Computed values

We ran HSE06 hybrid DFT on HfZrO2S2 (P21) and found that its computed least direct gap is 4.37 eV.
When Pt5C2O2Cl10 (Cm) is calculated with r2SCAN+D4, the computed least direct gap is 1.62 eV.
When lithium hydroxide (LiOH) (P1) is calculated with HSE06 hybrid DFT, the computed least direct gap is 6.53 eV.
We ran HSEsol on NaSnN (P63mc) and found that its computed least direct gap is 2.31 eV, its density is 5.08 g/cm³ and its energy above competing phases is 34 meV/atom.
When CsK2Zn3As3 (P-62m) is calculated with HSEsol, the computed least direct gap is 1.10 eV, the density is 4.25 g/cm³ and the energy above competing phases is 20 meV/atom.
When Tl2Hg3Se4 (Pnma) is calculated with HSE06 hybrid DFT, the computed least direct gap is 1.70 eV. Experiment gives Tl2Hg3Se4 (C2/c) an optical gap of 1.57 eV (at an unstated temperature).
When K2WO3S (C2/m) is calculated with HSE06 hybrid DFT, the computed least direct gap is 4.74 eV, the computed band gap with spin-orbit coupling is 4.69 eV, the density is 3.81 g/cm³ and the energy above competing phases is -7 meV/atom.
We ran HSE06 hybrid DFT on silicon arsenide (SiAs) (Amm2) and found that its computed least direct gap is 1.97 eV. In experiments on SiAs (C2/m), the band gap is 1.45 eV (powder, diffuse reflectance).
We ran HSE06 hybrid DFT on RbK2LuBr6 (Pc) and found that its computed least direct gap is 5.89 eV.
We ran HSE06 hybrid DFT on CaO4H4(O2) (C2/m) and found that its computed least direct gap is 5.41 eV.
We ran r2SCANh on LaThN2Cl (P3m1) and found that its computed least direct gap is 2.60 eV, its density is 6.90 g/cm³ and its energy above competing phases is -75 meV/atom.
We ran HSE06 hybrid DFT on Sn3Br2Cl4 (Amm2) and found that its computed least direct gap is 3.47 eV and its computed band gap with spin-orbit coupling is 3.30 eV.
We ran HSE06 hybrid DFT on Cs3Pb2F11 (I4/mmm) and found that its computed least direct gap is 5.27 eV.
When YCuSe2 (P3m1) is calculated with HSE06 hybrid DFT, the computed least direct gap is 2.53 eV.
We ran HSE06 hybrid DFT on Ca2BiO2(AsO4) (Cmc21) and found that its computed least direct gap is 4.58 eV.
When SrSiN2 (I-42d) is calculated with HSE06 hybrid DFT, the computed least direct gap is 4.77 eV. Experiment gives SrSiN2 (P21/c) an optical gap of 4.2 eV (roughly, at an unstated temperature).
We ran HSE06 hybrid DFT on BaBe2Si2O7 (C2) and found that its computed least direct gap is 7.94 eV.
When Cs2Au2Bi (P-3m1) is calculated with HSE06 hybrid DFT, the computed least direct gap is 1.87 eV.
When KSc(SO4)2 (C2/m) is calculated with PBE0, the computed least direct gap is 7.35 eV, the density is 2.48 g/cm³ and the energy above competing phases is 21 meV/atom. As measured, it has a density of 2.58 g/cm³ (monoclinic, KFe(SO4)2 type, X-ray density).
When MnV2O7 (R-3) is calculated with r2SCAN+U, the computed least direct gap is 2.54 eV.
When SrCuTeF (P4/nmm) is calculated with HSE06 hybrid DFT, the computed least direct gap is 2.60 eV, the density is 5.89 g/cm³ and the energy above competing phases is -15 meV/atom.
We ran r2SCAN+U on Al2VO4(PO4) (P3221) and found that its computed least direct gap is 4.12 eV.
When Ag2HgI4 (I-4) is calculated with HSE06 hybrid DFT, the computed least direct gap is 2.23 eV. When Ag2HgI4 (I-4) is measured, the band gap is 2.45 eV (nanostructure, diffuse reflectance).
When Ca2ScInSe4 (Cmmm) is calculated with HSE06 hybrid DFT, the computed least direct gap is 1.45 eV.